Computed values

pilsenite (Bi4Te3) (R-3m) / DFT-PBEsol / net magnetic moment μ 0.00 Bohr magnetons per atom
TiPbS₂ (R3̄m, rhombohedral) / r²SCAN+rVV10 / shear modulus 20 GPa / elastic modulus 54 GPa
Al₂Co₂₁B₆ (Fm3̄m, cubic) / DFT (r2SCAN) / shear modulus 93 GPa / elastic modulus 245 GPa
GaHg₂CuS₄ (I4̄, tetragonal) / hybrid DFT (HSE06) / computed band gap 0.98 eV
BaZn₂As₂O₈ (P2₁/c, monoclinic) / hybrid DFT (HSE06) / computed minimum direct band gap 5.20 eV / density 4.30 g/cc / E_compound − E_competing phases -45 meV per atom
thiospinel Rh₂CuS₄ / PBEsol with the coupling to phonons / electronic specific heat coefficient γ 18.63 mJ/(mol K²)
Al₃ZnZr₂ (R3̄m, rhombohedral) / r²SCAN+rVV10, from the optical spectrum / Drude plasma frequency 2.83 eV
ordered Cd₀.₅Zn₀.₅Te (I4̄2d, tetragonal) / Boltzmann equation in r²SCAN+rVV10 / relative coherence contribution to the lattice thermal conductivity at 300 K (BTE, r2SCAN) 2.07 % / ratio of largest to smallest principal lattice thermal conductivity at 300 K from the phonon Boltzmann equation at the r²SCAN level 1.09 / minimum over directions of the lattice thermal conductivity κ_l at 300 K from r2SCAN Boltzmann transport 5.07 W/mK / average phonon linewidth-to-frequency ratio at 300 K from the Boltzmann transport equation with r2SCAN 1.50 % / average κ_L at 300 K (BTE, r2SCAN) 5.36 W/mK; vs experiment: Cd0.5Zn0.5Te (alloy, F-43m): thermal conductivity = 2.473 W/(m K) (295 K, photopyroelectric diffusivity and effusivity)
GaSc₂S (111) (Cmcm, orthorhombic) / r²SCAN+rVV10 / surface energy σ 1.12 J/m^2
AgPN₂ (I4̄2d, tetragonal), temperature: 300, mass of: Ag, mass: 63.5 / Boltzmann equation in r²SCAN+rVV10, with Ag's mass set to 63.5 / orientation-averaged phonon thermal conductivity at 300 K from the Boltzmann transport equation using r²SCAN and a modified mass for one element 14.13 W/mK / largest principal value of the r2SCAN BTE lattice thermal conductivity tensor at 300 K with the mass of one element artificially altered 14.16 W/mK / lowest directional κ_L at 300 K (r2SCAN, phonon BTE, mass of one element altered) 14.12 W/mK / κ_lat anisotropy ratio (max/min) at 300 K from the r2SCAN phonon BTE with mass substitution on a single element 1.00 / κ_lat (avg., isotopically pure, 300 K, r2SCAN-BTE, mass of one element modified) 14.17 W/mK / mean phonon Γ/ω at 300 K (r2SCAN BTE, atomic mass of one species altered) 1.50 %
MgHfO3 (R-3) / the Bethe-Salpeter equation for an X-ray absorption spectrum (on r²SCAN's bands) / σ_abs at the first O K-edge XAS peak (BSE) 1.64 Mb
Sn₂AgTh (P4/mmm, tetragonal) / DFT (r2SCAN) / computed band gap 0.00 eV
GaCd₂AgS₄ (Cm, monoclinic) / hybrid DFT (HSE06) / ω_max(Γ) in HSE06 without LO-TO splitting 365 cm-1 / HSE06 I_IR of the most intense line 251 km/mol per formula unit / ΣI_IR/V (all modes, HSE06) 11.46 km/mol per Å³ / HSE06-calculated ratio of the strongest infrared line's strength to the summed strength of all lines 12 %
MoLi₃O₄ (Pmmn, orthorhombic) / DFT (r2SCAN) / phonon MFP at 50% of cumulative κ_L at 300 K from the Boltzmann transport equation with r2SCAN 40.5 nm / four-phonon contribution to the total scattering rate of heat-carrying phonons at 300 K (BTE, r2SCAN) 6.4 %
Pd₄Sc₅Si₆ (123) (Immm, orthorhombic) / r²SCAN+rVV10 / electron work function 4.23 eV
LaInO (P4/nmm), (101) surface / r²SCAN+rVV10 / electron work function 2.84 eV